Simulation summary

DFT (r2SCAN) run on Ag1 Hg1 Mg2 Zn2 (space group C2/m, no. 12), biaxially strained by +0.75% in the (001) plane (remark: doubtful) finished: strain energy = 0.983 meV per atom
hybrid DFT (HSE06) run on BaMgO2 (space group Pmma) finished: calculated E_gap = 0.7 eV
r2SCAN+SOC run on chalcopyrite CuInSe2 (space group I-42d) finished: volume per atom = 25 Å3/atom; vs experiment: volume = 24.26 Å³/atom (diffraction)
DFT (r2SCAN) run on Cs2SrF4 (space group I4/mmm), +0.5% biaxial strain in the (001) plane (remark: without LO-TO splitting) finished: highest Γ-point phonon frequency = 360 cm⁻¹
DFT (r2SCAN) run on Cs5 F2 H3 (space group C2/m, no. 12), biaxially strained by +1.2% in the (001) plane finished: lowest ω_opt(Γ) (< 0 if imaginary) = 35.17 cm⁻¹, direction-averaged optical dielectric constant = 2.620, orientationally averaged refractive index in the long-wavelength limit = 1.619
PET-OMAD-S (machine-learned potential) run on Cd4 O1 S3 (space group Cm, no. 8) finished: volume per atom = 22 Å3/atom
DFT (r2SCAN) run on Ti6Cd2Cu (space group Fmmm) finished: mean nearest-neighbour (NN) distance of copper for a coordination number of 12 = 2.921 Å
DFT (PBEsol) run on ZnTe (space group F-43m), +3% shear strain between [001] and [110] finished: strain energy = 2.531 meV per atom, shearing stress = 0.968 GPa
DD-r2SCANH run on O1 Sn1 (space group Pmn2_1, no. 31), biaxially strained by +1% in the (001) plane finished: calculated E_gap = 2.6 eV; vs experiment: unstrained O1 Sn1 (P4/nmm): band gap = 0.7 eV
DFT (r2SCAN) run on Ga1 Si1 Ti1 (space group Cmcm, no. 63), +1.6% axial strain in the [010] direction finished: volume per atom = 15 Å3/atom
vdW-DF-cx run on Al1 Li1 Pd1 Zr1 (space group F-43m, no. 216) finished: compression modulus = 122 GPa
PET-OMat-S (machine-learned potential) run on La1 Ni1 Zr2 (space group P4/mmm, no. 123) finished: stiffness matrix element C44 = 20.51 GPa, Poisson's ratio ν_H in the Hill approximation = 0.348, longitudinal sound velocity v_l (polycrystalline) = 3.632 km s⁻¹, polycrystalline transverse sound velocity = 1.754 km s⁻¹, Debye temperature from elastic constants = 209.3 K
DFT (r2SCAN) run on As1 I5 Sn4 (space group C2/m, no. 12) finished: calculated E_gap = 0.5 eV
PET-OMat-S+D3(BJ) (machine-learned potential) run on Br2 Cl4 Rb2 Ti1 (space group I4/mmm, no. 139), biaxially strained by +0.8% in the (001) plane (remark: without LO-TO splitting) finished: highest Γ-point phonon frequency = 322 cm⁻¹
DFT (PBEsol) run on Be2 Br6 Cs1 K1 (space group Cm, no. 8), biaxially strained by +1.5% in the (100) plane finished: volume per atom = 32 Å3/atom
DFT (LDA) run on Au1 F1 (space group I4/mmm, no. 139) finished: lowest ω_opt(Γ) (< 0 if imaginary) = -31.20 cm⁻¹